| compound | symmetry | case | method | remark | result | measured |
|---|---|---|---|---|---|---|
| Zn$_2$MgO$_3$ (10-11) surface | P3m1, trigonal | - | r2SCAN meta-GGA | may be polar | surface energy γ 1.6 J m-2 | - |
| Ba$_2$K$_2$TeO$_6$ (111) surface | C2/c, monoclinic | - | r2SCAN meta-GGA | - | surface energy γ 0.6 J m-2 | - |
| V$_2$TiO$_7$ | P1, triclinic | - | r²SCAN+U | - | static dielectric constant 39 | - |
| ZrOS | Pnma, orthorhombic | - | HSE06 hybrid DFT | - | theoretical VBM–CBM gap 2.8 eV | - |
| ordered Mg$_{0.75}$Cd$_{0.25}$Te | P-43m, cubic | - | r²SCAN+rVV10 | - | net spin moment 0.0 μ_B/atom | - |
| CsHf3Bi4As | P6/mmm | spin-orbit: if heavy | the Boltzmann equation for a metal (on r²SCAN's electron-phonon coupling, with PBEsol's spin-orbit correction) | - | intrinsic (phonon-limited) resistivity ρ$_e$-ph at T = 300 K (r²SCAN plus SOC correction, if any) 58.02 micro-ohm cm; intrinsic (phonon-limited) resistivity along the easy transport direction at 300 K 38.90 micro-ohm cm; resistivity anisotropy ρ$_{max}$/ρ$_{min}$ 87.33; electron λ$_{mfp}$ (300 K, r2SCAN, any SOC correction applied) 4.5 nm; Drude relaxation time at 300 K (r2SCAN, with any spin-orbit correction) 7.5 fs; electrical resistivity of a square nanowire 8 nm wide at 300 K (r2SCAN, with any SOC correction) 51.3 micro-ohm cm | - |
| Ni6Be5Zn3 | P4/mmm | - | DFT (PBEsol) | - | intrinsic (phonon-limited) resistivity along the easy transport direction at 300 K 6.76 micro-ohm cm; resistivity anisotropy ρ$_{max}$/ρ$_{min}$ 1.00; phonon-limited electrical resistivity at 77 K from the Ziman formula 0.77 micro-ohm cm; temperature coefficient of the phonon-limited resistivity at 300 K 0.408 % per K; Drude scattering time τ at 300 K 21.0 fs; Drude plasma frequency ω$_p$ from PBEsol 5.87 eV | - |
| In$_2$RhNi | P4/mmm, tetragonal | - | r²SCAN+rVV10 | - | bulk modulus 160 GPa | - |
| ZnInPS | R3m | (01-18) surface | r2SCAN meta-GGA | - | surface energy γ 0.6 J m-2 | - |
| Mg$_2$TeI$_2$ | R3m, rhombohedral | - | HSE06+D3 | - | theoretical VBM–CBM gap 2.4 eV | - |
| Ga$_2$Mg$_3$Te$_4$ | I4$_1$/amd, tetragonal | - | r²SCAN+rVV10 | - | V/N 32 Å^3/atom | - |
| InPt$_3$Ca$_2$ | R-3m, rhombohedral | - | DFT (PBEsol) | - | V/N 20 Å^3/atom | - |
| NbTi$_4$O$_5$ | C2/m, monoclinic | spin-orbit: if heavy | isotropic Eliashberg theory in r²SCAN | - | superconducting critical temperature T$_c$ (isotropic Migdal–Eliashberg, r2SCAN, with any spin–orbit coupling correction) 11.5 K | - |
| NiNbTe$_2$ | Pmna, orthorhombic | - | r²SCAN+rVV10 | - | theoretical VBM–CBM gap 0.0 eV | - |
| RuTa$_3$ | P4/mmm, tetragonal | spin-orbit: if heavy | the bands' velocities (r²SCAN, with PBEsol's spin-orbit correction) | - | ħω_p (r2SCAN, incl. any SOC correction) 5.18 eV | - |
| Pt$_3$Se$_4$ | R-3m, rhombohedral | - | r²SCAN+D4 | - | bulk modulus 64 GPa | - |
| NbP$_4$O$_{12}$ | Pbcn, orthorhombic | - | r2SCAN meta-GGA | - | modulus of elasticity in shear 20 GPa; Young's modulus 26 GPa | - |
| Cr$_2$AlGa$_2$La$_3$O$_{12}$ | I4$_1$/acd, tetragonal | temperature: 300 | r2SCAN meta-GGA | without scattering by spins | maximum directional lattice thermal conductivity at 300 K from the Boltzmann transport equation with r2SCAN 9.33 W m⁻¹ K⁻¹; Tr(κ$_L$)/3 of the isotopically pure material at 300 K (BTE, r2SCAN functional) 8.77 W m⁻¹ K⁻¹; a-axis lattice thermal conductivity at 300 K (r2SCAN, phonon BTE) 8.47 W m⁻¹ K⁻¹; r2SCAN lattice thermal conductivity κ$_L$ in the b direction at 300 K from the phonon Boltzmann equation 8.47 W m⁻¹ K⁻¹; κ$_L$,c(300 K) from DFT (r2SCAN) + phonon BTE 9.33 W m⁻¹ K⁻¹ | - |
| Mo$_2$Ge | I4/mcm, tetragonal | - | r2SCAN meta-GGA | - | net spin moment 0.0 μ_B/atom | - |
| CuPt3BS5 | P2221 | (010) surface | r2SCAN meta-GGA | - | E$_{vac}$ − E$_{VBM}$ 6.3 eV | - |
| ZrMgY$_2$LiN$_4$ | R3m, rhombohedral | - | r2SCAN meta-GGA | - | V/N 12 Å^3/atom | - |
| A15 Ta3Ge | Pm-3n | (310) surface | r2SCAN meta-GGA | - | vacuum work function 4.0 eV | - |
| D03 Mg$_3$La | - | - | r2SCAN meta-GGA | - | V/N 26 Å^3/atom | volume = 26.29 Å³/atom (diffraction) |
| CsVSe2 | P-1 | - | HSE06 hybrid DFT | - | theoretical VBM–CBM gap 1.8 eV | - |